At the DFT (LDA) level, CaF2 in Fm-3m shows an εs of 7.2. Measurements on CaF2 (Fm-3m) find a static permittivity of 6.85 (audio frequency).

At the DFT (LDA) level, Cr3TaCN3 in P3m1 (+0.8% uniaxial strain along [0001]) shows a calculated band gap of 0.00 eV.

At the PET-OMat-S (machine-learned potential) level, ZrTi₃Si₄ in Pmm2 (remark: without LO-TO splitting) shows a top zone-centre optical mode of 386 cm⁻¹.

According to DFT-PBEsol, HfZrCN in P21/m (+3.38% shear strain between [100] and [010]) has an average nearest-neighbour interatomic distance of 2.259 Å, a minimum first-shell distance around N of 2.247 Å and a distance from nitrogen to the furthest atom in its first coordination sphere of 2.350 Å.

According to DFT-PBEsol, fluorite-type SrF₂ (+1% biaxial strain in the (110) plane, other dimensions held) has a calculated band gap of 6.79 eV.

At the Stillinger-Weber (force field) level, Cd2HgTe3 in C222 (+3% biaxial strain in the (001) plane) shows an E_strained − E_unstrained of 10.42 meV per atom and a ⟨σ∥⟩ (tension positive) of 1.600 GPa.

At the HSE03 level, InGa₂PAs₂ in P3m1 shows a calculated band gap of 0.39 eV.

According to DFT (r2SCAN), TiRh in P4/mmm (+3.6% biaxial strain in the (001) plane) has a DOS within ~0.2 eV of EF of 1.281 states/eV per atom, an average band velocity magnitude at EF of 3.569 10⁵ m/s, an E_strained − E_unstrained of 13.49 meV per atom and a ⟨σ∥⟩ (tension positive) of 2.891 GPa.

According to DFT-PBE, L10 NiFe has a cell length a of 2.514 Å, a cell parameter along the c axis of 3.576 Å, a mass density of 8.412 g cm⁻³, an average nearest-neighbour interatomic distance of 2.514 Å, a minimum first-shell distance around Ni of 2.514 Å and a distance from nickel to the furthest atom in its first coordination sphere of 2.522 Å. Measurements on it find a = 2.533, c = 3.582 Å (diffraction). Measurements on NiFe (tetrataenite, P4/mmm) find a density of 8.275 g/cm³ (calculated from cell).

According to rev-vdW-DF2, Fe₂Pt₃ in R-3m (spins alternating (11-20) planes) has a DOS within ~0.4 eV of EF of 1.254 states/eV per atom, a largest local magnetic moment (spin contribution) of 2.388 μ_B and an energy relative to the ferromagnetically initialized state of 116.6 meV per Fe atom.

According to WC, CuCo₇ in P4/mmm has a calculated band gap of 0.00 eV.

At the DFT-PBE level, YLiOTe in P3m1 shows a lowest optical-branch frequency at the BZ center (negative for an imaginary mode) of 76.51 cm⁻¹.

At the DFT-PBEsol level, Pb₃PSb in P2 (Pmm2 order) shows a cell length a of 4.417 Å, a unit cell dimension b of 6.805 Å, a cell parameter along the c axis of 5.599 Å, a mass density of 7.640 g cm⁻³ and an average nearest-neighbour interatomic distance of 2.923 Å.

At the DFT-PBEsol level, TlNiSb₂ in P-4m2 (on the lattice of TlAlSb2) shows an elastic-constant Debye temperature TD of 124.6 K.

According to DFT (r2SCAN), bcc Sr (+1.6% biaxial strain in the (001) plane) has a calculated band gap of 0.00 eV. Experiment gives unstrained Sr (fcc, Fm-3m) a band gap of 0 eV (a metal, no gap).

At the mBJ level, Al₅As₂Sb₃ in I-4m2 (+0.5% biaxial strain in the (001) plane) shows a calculated Eg^dir of 1.445 eV.

At the PBEsol+D3(BJ) level, corundum-type In2O3 in R-3c shows a calculated band gap of 0.87 eV. Experiment gives In2O3 (R-3c) an optical gap of 3.7 eV (corundum (α)).

At the MACE-MPA-0 (machine-learned potential) level, NaHF2 in R-3m (remark: without LO-TO splitting) shows a top zone-centre optical mode of 1560 cm⁻¹. Measurements on it find a highest zone-centre phonon of 1500 cm⁻¹ (A2u, HF2 asymmetric stretch, broad band, vibrational and neutron spectroscopy).

According to DFT (LDA), Pb3GeO4 in Cm has a calculated Eg^dir of 1.795 eV.

According to revPBE+D3(BJ), Li3Pb in Fm-3m (on the lattice of Li3Ge) (remark: without LO-TO splitting) has a top zone-centre optical mode of 487 cm⁻¹.

According to DFT (LDA), KAlTi₂O₆ in Amm2 has a conduction-band effective mass of 2.10 m_0.

At the MACE-MPA-0 (machine-learned potential) level, ScGa₂AlO₆ in Cm (remark: without LO-TO splitting) shows a top zone-centre optical mode of 702 cm⁻¹.

At the PBE+D4 level, In₅P₄As in Imm2 (+3% uniaxial strain along [010]) shows an average volume per atom of 26.7 A^3/atom.

At the DFT-PBEsol level, Ti2CSn MAX phase in P63/mmc (+1.6% biaxial strain in the (0001) plane) shows a (0001) out-of-plane strain of -0.867 %.

At the DFT (LDA) level, TaWC in P3m1 (on the lattice of TaNbC) shows a calculated band gap of 0.00 eV.

At the DFT-PBEsol level, a two-dimensional crystal of MoZrS₄ (on the lattice of MoReS4) shows a calculated band gap of 0.00 eV.

According to rVV10, CdCl2-type CoCl₂ in R-3m (+0.8% uniaxial strain along [11-20]) (remark: without LO-TO splitting) has a top zone-centre optical mode of 248 cm⁻¹.

At the DFT-PBEsol level, HfZrN in Pm (+1.5% biaxial strain in the (001) plane) shows a DOS within ~0.4 eV of EF of 0.501 states/eV per atom, an E_strained − E_unstrained of 6.653 meV per atom and a ⟨σ∥⟩ (tension positive) of 4.827 GPa.

At the DFT-PBEsol level, Zr₅TiN₆ in C2/m (+3% uniaxial strain along [001]) shows an average volume per atom of 11.6 A^3/atom.

At the DFT-PBEsol level, NiCuAl₂ in P4/mmm (+1% biaxial strain in the (100) plane, other dimensions held) shows a DOS within ~0.2 eV of EF of 0.225 states/eV per atom, an average band velocity magnitude at EF of 9.226 10⁵ m/s, an E_strained − E_unstrained of 2.497 meV per atom and a ⟨σ∥⟩ (tension positive) of 3.128 GPa.

At the DFT-PBE level, Al₃SbAs₂ in P3m1 shows a cell length a of 4.171 Å, a cell parameter along the c axis of 10.23 Å, a mass density of 3.797 g cm⁻³, an average nearest-neighbour interatomic distance of 2.515 Å, a minimum first-shell distance around Al of 2.484 Å and a distance from aluminum to the furthest atom in its first coordination sphere of 2.684 Å.

According to LAK, RbV₂O₅ in Pmmn has a largest local magnetic moment (spin contribution) of 0.594 μ_B.